Computed values

According to PBEsol, LiZrCu4 [#216] has a volume of 13.7 Å³ per atom.

At the PET-OMAD-S (machine-learned potential) level, α-tin shows a volume of 34.8 Å³ per atom. In experiments on it, the volume is 34.19 Å³/atom (diffraction).

According to PBEsol, Ba2HgAsSb [#11] has a volume of 35.3 Å³ per atom.

According to PBEsol, CuAgSiSe3 [#1] has a volume of 22.2 Å³ per atom.

According to r2SCAN, SrCa5Zn4 [P4/mmm] has a volume of 28.8 Å³ per atom.

At the GFN1-xTB (tight binding) level, GaAl3P3Sb [#8] shows a volume of 22.5 Å³ per atom.

At the r2SCAN level, CaNiCN [#129] shows a volume of 11.0 Å³ per atom.

According to LDA, Zr2Ti2CuAg [#99] has a volume of 17.1 Å³ per atom.

According to PBEsol, IrIn2 [Fm-3m] has a volume of 21.1 Å³ per atom.

According to r2SCAN, CoNi5 [#187] has a volume of 10.6 Å³ per atom.

According to PBEsol, Ir4RhCu2 [#71] has a volume of 13.3 Å³ per atom.

At the r2SCAN level, WPt [#51] shows a volume of 15.3 Å³ per atom.